Calculations on Cd2SbBr (space group P3m1, No. 156) with SevenNet-0 (machine-learned potential) yield a lowest zone-center optical phonon frequency (negative if imaginary) of 31.07 cm-1. Calculations on NbTaCSi (space group R3m) with DFT (PBEsol) yield a cell volume per atom of 13.9 Å³ per atom. Experimentally, K2Au4CdS4 (orthorhombic) has a band gap of 2.79 eV. With HSE06@PBE, we obtain for K2Au4CdS4 (space group Ibam) a calculated bandgap of 2.88 eV. With DFT (PBE), we obtain for GaAlBi2 (space group R3m, No. 160) (remark: doubtful) an electronic DOS in a window of about ±0.2 eV centered on the Fermi energy of 0.062 states/eV per atom. With DFT (PBE), we obtain for ZnSnO3 (zinc tin trioxide) (space group R-3, No. 148) (lattice fixed to that of ZnGeO3) a Hill-averaged shear modulus G_H of 63.67 GPa, a Young's modulus (Voigt–Reuss–Hill average) of 177.6 GPa, an elastic stiffness coefficient c11 of 411.2 GPa, an elastic stiffness coefficient c12 of 281.9 GPa and an elastic stiffness coefficient c13 of 218.8 GPa. With AM05, we obtain for Tl6AsSbO6 (space group Cm, No. 8) a calculated lowest direct bandgap of 1.271 eV. When Lu2O3 (I213) is measured, the volume is 13.94 Å³/atom (diffraction). Calculations on A-type Lu2O3 (space group P-3m1) with revPBE+D3 yield a cell volume per atom of 13.0 Å³ per atom. Calculations on NbWS2Te2 (space group P3m1, No. 156) with optB88-vdW yield an electronic DOS in a window of about ±0.2 eV centered on the Fermi energy of 0.639 states/eV per atom. As measured, AlN (hexagonal, P63mc) has a static permittivity of 9.1. Calculations on layered hexagonal AlN (space group P63/mmc) with PBE+D3 yield a static dielectric constant of 26.2. With PBE+U, we obtain for K2VGe3O9 (space group P63/m, No. 176) a max. atomic spin moment m_s of 1.000 μ_B. With r2SCAN meta-GGA, we obtain for InAlPSb (space group P-4m2, No. 115) (remark: without LO-TO splitting) an ω_max(Γ) of 380 cm-1. In experiments on unstrained Ir2ZnB2 (I4/mmm), the volume is 11.08 Å³/atom (diffraction). With WC, we obtain for Ir2ZnB2 (space group I4/mmm) (-1.2% biaxial strain in the (001) plane) a cell volume per atom of 10.9 Å³ per atom. Calculations on double perovskite Ba2ScNbO6 ((001) plane strained biaxially by +1.6%) with DFT (PBEsol) yield a lowest zone-center optical phonon frequency (negative if imaginary) of 76.31 cm-1, a mean electronic dielectric constant ε_∞ of 5.247, a polarization-averaged long-wavelength refractive index of 2.291 and an optical anisotropy Δn (n_e − n_o) of 0.014. Calculations on Nb3Ni2Al7 (space group Fmmm, No. 69) with PET-OMat-S (machine-learned potential) yield a ΔH_f of -0.23 eV/atom. In the lab, Rb2SnCl6 (Fm-3m) shows a highest zone-centre phonon of 318.2 cm⁻¹ (single crystal, 295 K, Raman). With r2SCAN meta-GGA, we obtain for vacancy-ordered double perovskite rubidium hexachlorostannate(IV) (space group Fm-3m, No. 225) (remark: without LO-TO splitting) an ω_max(Γ) of 308 cm-1. With AM05, we obtain for TiV2NbO8 (space group Cmm2) (-3% uniaxial strain along [001]) an electronic DOS in a window of about ±0.4 eV centered on the Fermi energy of 0.413 states/eV per atom, a DOS spin polarization near E_F of 68.64 % and a max. atomic spin moment m_s of 1.278 μ_B.